Compound  Symmetry  Case  Functional  Remark  V/N [Å³ per atom]  experiment
orthorhombic Ge$_{2}$Sn$_{3}$Si$_{2}$C  Amm2, orthorhombic  -  SCAN+rVV10  -  22.9  -
tetragonal ordered Ga$_{0.6}$In$_{0.4}$Bi  I$\bar{4}$m2, tetragonal  (100) in-plane biaxial strain of +1.6%  r2SCAN  -  35.3  -
orthorhombic Y$_{3}$SeP$_{2}$  Immm, orthorhombic  -  PET-OMat-S (machine-learned potential)  -  23.2  -
hexagonal AlAg$_{3}$  P6$_{3}$/mmc, hexagonal  -  MS0  -  16.3  -
hexagonal molybdenum(IV) selenide (MoSe$_{2}$)  P$\bar{6}$m2, hexagonal  -  LDA  -  21.5  -
rhombohedral Sn$_{2}$Si$_{3}$C$_{4}$Ge  R3m, rhombohedral  under 6 GPa  r²SCAN+SOC  -  13.9  -
orthorhombic MnMg$_{4}$Se$_{2}$Te$_{3}$  Imm2, orthorhombic  -  PET-OMat-S (machine-learned potential)  not the ground state  30.8  -
trigonal ReTiSSe$_{3}$  P3m1, trigonal  -  rVV10  -  21.1  -
orthorhombic ZnNa$_{2}$SiS$_{2}$Se$_{2}$  Fmm2, orthorhombic  -  PBEsol  -  23.9  -
monoclinic lead(II) metavanadate (PbV$_{2}$O$_{6}$)  C2/m, monoclinic  -  PBEsol  -  15.7  -
La3Ga2  I4/mmm  -1.5% biaxial strain in the (001) plane  HSEsol  doubtful: it relaxed to a cell whose proportions differ from the given one's by over 8%  29.4  -
tetragonal Pd$_{5}$Ti$_{3}$  P4/mmm, tetragonal  (110) in-plane biaxial strain of +0.8%  HSE06  -  15.4  -
YIrP  P-62m  -  PBEsol  -  16.6  -
Au4Cu  I4/mmm  -  HSE06  -  16.5  -
orthorhombic Ni$_{2}$Sr$_{2}$SiGe$_{5}$  Amm2, orthorhombic  -  PBEsol  -  18.3  -
zincblende Si$_{0.5}$Ge$_{0.5}$  F$\bar{4}$3m, cubic  (111) in-plane biaxial strain of +0.5%  WC  -  21.6  -
monoclinic Cd$_{2}$ZnPd$_{3}$Mg$_{3}$Ba$_{3}$  Cm, monoclinic  -  PBEsol  -  26.7  -
rhombohedral Pt$_{3}$Y$_{2}$Si  R$\bar{3}$m, rhombohedral  -  r²SCAN+SOC  -  17.9  -
tetragonal CdMgSi$_{2}$P$_{4}$  I$\bar{4}$, tetragonal  -  PBEsol  -  20.8  -
orthorhombic Pb$_{2}$OFI  Cmme, orthorhombic  -  r2SCAN  -  24.1  -
triclinic Zr$_{2}$S$_{4}$Br$_{3}$Cl  P1, triclinic  -  BEEF-vdW  -  28.2  -
InGa2N3  Imm2  at 2.5 GPa  PBEsol  -  12.4  -
orthorhombic Ga$_{3}$P$_{2}$As  Pmn2$_{1}$, orthorhombic  -  PET-OMAD-S (machine-learned potential)  -  20.9  -
tetragonal AlB$_{3}$N$_{4}$  P$\bar{4}$m2, tetragonal  (001) in-plane biaxial strain of +3.6%  CHGNet 0.3.0 (machine-learned potential)  -  7.2  -
Au6LiAg  Cmmm  -  r2SCAN  -  17.0  -
hexagonal strontium monoselenide (SrSe)  P6$_{3}$/mmc, hexagonal  -  PBE0  -  31.2  SrSe (Fm-3m): volume 30.23 Å³/atom (diffraction)
Na₂YScSeS₃  #6  -  PBEsol  -  21.6  -
trigonal Al$_{6}$PdLa$_{2}$  P$\bar{3}$m1, trigonal  -  OFR2  -  20.3  -
Ca2InPN4  Pmn21  -  PBEsol  -  14.2  -
monoclinic La$_{4}$N$_{2}$S$_{2}$Se  C2/m, monoclinic  -  PET-OMat-S (machine-learned potential)  -  26.0  -
IrPdCuGa  F-43m  at 10 GPa  optB88-vdW  -  13.4  -
rhombohedral caesium hexafluoroosmate(V) (CsOsF$_{6}$)  R$\bar{3}$m, rhombohedral  -  PBEsol  -  18.8  -